Simulation summary

We ran PET-OMat-S (machine-learned potential) on RuLaBa2O6 [P-1] (at 8 GPa) (remark: not the ground state; without LO-TO splitting) and found that its ω_max(Γ) is 754 cm-1. When PtN2O2 [R-3m] is calculated with rev-vdW-DF2 (remark: without LO-TO splitting), the ω_max(Γ) is 2339 cm-1. We ran PET-MAD-S 1.6 (machine-learned potential) on K4TlF5 [I4] (remark: without LO-TO splitting) and found that its ω_max(Γ) is 234 cm-1. When MoCs2F5 [P4/mmm] is calculated with DFT (PBEsol) (remark: not the ground state; without LO-TO splitting), the ω_max(Γ) is 501 cm-1. When PbO [Pnma] is calculated with DFT-LDA (remark: without LO-TO splitting), the ω_max(Γ) is 510 cm-1. When PdTi2Sb3 [P-4m2] (on the lattice of Hf2PdSb3) is calculated with r2SCAN meta-GGA (remark: without LO-TO splitting), the ω_max(Γ) is 187 cm-1. When Al4AsP3 [Pmm2] is calculated with DFT-LDA (remark: without LO-TO splitting), the ω_max(Γ) is 443 cm-1. When NiSi [Pmmn] (on the lattice of NiAl) is calculated with PET-MAD-S 1.6 (machine-learned potential) (remark: without LO-TO splitting), the ω_max(Γ) is 303 cm-1. In experiments on NiSi (Pnma), the highest zone-centre phonon is 398 cm⁻¹ (film, Raman scattering at room temperature). We ran r2SCAN meta-GGA on Pb3Pt2Se2Te3 [R3m] (remark: without LO-TO splitting) and found that its ω_max(Γ) is 151 cm-1. We ran DFT (PBEsol) on Ni4Co4AsP3 [I4mm] (at 2.5 GPa) (remark: without LO-TO splitting) and found that its ω_max(Γ) is 482 cm-1. When LiO [P42/mnm] (-1.6% uniaxial strain along [100]) is calculated with HSE06 hybrid DFT (remark: without LO-TO splitting), the ω_max(Γ) is 941 cm-1. When unstrained LiO (P63/mmc) is measured, the highest zone-centre phonon is 790 cm⁻¹ (powder, Raman). When Tl4CdSb4Te [R3m] is calculated with vdW-DF2 (remark: without LO-TO splitting), the ω_max(Γ) is 130 cm-1. When Mg2SiSe4 [I-42m] is calculated with DFT (PBEsol) (remark: without LO-TO splitting), the ω_max(Γ) is 431 cm-1. We ran HISS on Pd2YMg2 [I4/mmm] (remark: without LO-TO splitting) and found that its ω_max(Γ) is 336 cm-1. When MgZr2ScN [P4/mmm] (+2.4% biaxial strain in the (001) plane, other dimensions held) is calculated with DFT (PBEsol) (remark: without LO-TO splitting), the ω_max(Γ) is 518 cm-1. When RbCl2 [C2/m] is calculated with r2SCAN meta-GGA (remark: without LO-TO splitting), the ω_max(Γ) is 369 cm-1. We ran r2SCAN meta-GGA on ZnCu2GeS2Se2 [Fmm2] (remark: without LO-TO splitting) and found that its ω_max(Γ) is 336 cm-1. When Cu2SiS2Te [Imm2] (at 4 GPa) is calculated with r2SCAN meta-GGA (remark: without LO-TO splitting), the ω_max(Γ) is 544 cm-1. When CuIrV2 [P4/mmm] is calculated with DFT (PBEsol) (remark: without LO-TO splitting), the ω_max(Γ) is 276 cm-1. We ran optB88-vdW on IrPdCuGa [F-43m] (at 2.5 GPa) (remark: without LO-TO splitting) and found that its ω_max(Γ) is 214 cm-1. We ran rVV10 on TeP2O6F2 [P-3] (-0.5% biaxial strain in the (0001) plane) (remark: without LO-TO splitting) and found that its ω_max(Γ) is 1001 cm-1. We ran optPBE-vdW on CrRbF6 [R-3] (-3.6% biaxial strain in the (0001) plane) (remark: without LO-TO splitting) and found that its ω_max(Γ) is 639 cm-1. We ran SevenNet-0 (machine-learned potential) on AlMn [Pm-3m] (remark: without LO-TO splitting) and found that its ω_max(Γ) is 275 cm-1. We ran DFT (PBEsol) on Ga2PSb [R3m] (remark: without LO-TO splitting) and found that its ω_max(Γ) is 351 cm-1.